intermetallic Ni2MnFe [P4/mmm] / DFT-r2SCAN (remark: doubtful: it includes the strain energy of another functional's geometry) / formation enthalpy: -0.1 eV atom⁻¹
W5GeSi9 [Imm2], -3.6% uniaxial strain along [010] / PET-OMAD-S (machine-learned potential) / strain-induced change in total energy: 19.25 meV per atom / axial stress under uniaxial loading (tensile positive): -12.78 GPa
Ti6Co8Ni8Ge7 [Fm-3m] / DFT-PBE / maximum atom-resolved spin moment: 0.000 Bohr magnetons
sodium tantalum niobium oxide (Na2TaNbO6) [R3], under biaxial strain of +2% in the (0001) plane, other dimensions fixed / DFT-PBEsol / strain-induced change in total energy: 7.832 meV per atom / mean biaxial stress (tension positive): 5.421 GPa
4H-silicon carbide, input structure: variant 2 in space group P63mc / DFT-PBE / computed direct band gap: 3.419 eV; vs experiment: SiC (cubic, F-43m): smallest direct gap = 6.0 eV (300 K)
MoBaP2O8 [C2/m], biaxial ε∥ = +1.6%, (001) plane / DFT-PBEsol / longest O–neighbour distance in the first coordination sphere: 1.567 Å / (001) out-of-plane strain: -1.311 %
cadmium mercury zinc sulfide (Cd2HgZnS4) [P3m1], P3m1 chemical order, 40% hetero-pairs / PET-OMAD-S+D3(BJ) (machine-learned potential) / volume per atom: 23 Å^3/atom
potassium scandium cadmium fluoride (KScCd2F8) [Cm], +1.5% uniaxial strain parallel to [010] / DFT-HSE06 / computed energy gap: 5.7 eV
α-quartz germanium dioxide [P3_121] / rigid-ion Morse (force field) / volume per atom: 17 Å^3/atom; vs experiment: volume = 13.53 Å³/atom (diffraction)
M'-yttrium tantalate, biaxial ε∥ = +1.6%, (001) plane / MACE-MPA-0 (machine-learned potential) / strain-induced change in total energy: 4.017 meV per atom / mean biaxial stress (tension positive): 3.041 GPa
TiO2 [Fd-3m] / RPBE / electron effective mass: 0.99 m_0; vs experiment: TiO2 (anatase, I41/amd): electron mass = 1 m_e (approximate)
scandium indium gallium nitride (Sc2InGa2N5) [R-3m] / DFT-PBE (remark: doubtful: it includes the strain energy of another functional's geometry) / formation enthalpy: -0.7 eV atom⁻¹
ordered GeS0.5Se0.5 [Pmn2_1] / rVV10 / bulk modulus B: 29 GPa
NbHf3O8 [P2/m], +3% uniaxial strain along [010], other dimensions held / MACE-MPA-0 (machine-learned potential) / strain-induced change in total energy: 13.40 meV per atom / axial stress under uniaxial loading (tensile positive): 11.04 GPa
NbTiCSi [R3m], at 6 GPa / PW91 / density of electronic states g(E) within roughly 0.2 eV on either side of the Fermi level: 0.593 states/eV per atom / mean carrier speed at the Fermi energy: 4.193 10⁵ m/s
niobium tungsten sulfide (NbWS4) [P-6m2], constrained to the NbWSe4 lattice / LAK / density of electronic states g(E) within roughly 0.2 eV on either side of the Fermi level: 0.517 states/eV per atom
zirconium niobium nitride (ZrNbN2) [R-3m] / LAK / density of electronic states g(E) within roughly 0.4 eV on either side of the Fermi level: 0.362 states/eV per atom
tungsten diphosphide [C2/m], uniaxially strained by +3% along [010], zero transverse strain / DFT-PBEsol / computed energy gap: 0.0 eV; vs experiment: unstrained WP2 (Cmc21): band gap = 0 eV (a metal, no gap)
platinum nickel germanide (PtNi3Ge4) [Pm], biaxial ε∥ = +1.5%, (100) plane / DFT-PBEsol / volume per atom: 14 Å^3/atom
vanadium tungsten molybdenum sulfide (V2WMoS8) [P3m1] / r2SCAN+rVV10 / net magnetic moment μ: 0.2 Bohr magnetons per atom
ordered Sc0.5In0.5N [R-3m] / DFT-r2SCAN (remark: without LO-TO splitting) / top zone-centre optical mode: 627 cm⁻¹
ZnCdSSe [Pmc2_1] / DFT-PBEsol (remark: doubtful) / average electronic part of the relative permittivity: 6.946 / mean long-wavelength refractive index: 2.635
mercury beryllium sulfide (HgBeS2) [P3m1] / DFT (LDA) / direction-averaged hole mass mh (harmonic mean): 0.312 m_0
zinc-blende copper(I) chloride [F-43m], +1% uniaxial strain parallel to [001] / DFT-PBEsol / volume per atom: 19 Å^3/atom; vs experiment: unstrained CuCl (F-43m): volume = 19.90 Å³/atom (diffraction)